Computed values

1. Cs3Na3P2 (R-3m): r2SCAN electron band mass 0.20 m_e
2. CsCN (Pmmn): r2SCAN E_f -0.41 eV/atom [experiment: CsCN (Pm-3m): formation enthalpy -27 kcal/mol (298 K)]
3. pyrochlore Cd2Ta2O7: r2SCAN average volume per atom 12.7 Å3/atom [experiment: volume 12.71 Å³/atom (diffraction)]
4. tetragonal Pd2SSe (P-4m2): LDA Debye temperature derived from elastic moduli 195.7 K
5. tetragonal BaAuGaGe2 (I-4m2): r²SCAN+SOC average volume per atom 22.7 Å3/atom
6. tetragonal BeHgGeTe4 (I-4): HISS theoretical Eg^dir 1.461 eV, direction-averaged hole mass mh (harmonic mean) 0.219 m_e, isotropic shear modulus μ (Hill approximation) 22.81 GPa, Young's modulus E in the Hill approximation 56.99 GPa, elastic tensor component C11 56.68 GPa, elastic tensor component C12 24.15 GPa
7. monoclinic Rb2YScSe2S2 (P2/m): SevenNet-0 (machine-learned potential) average volume per atom 28.2 Å3/atom
8. Ti3Co2IrAl6 (Cmmm): r2SCAN theoretical density 6.054 g/cc, mean NN distance 2.554 Å, cell parameter a 4.027 Å, unit cell dimension b 12.08 Å, lattice constant c 6.945 Å, average nearest-neighbor distance around Co (CN = 8) 2.486 Å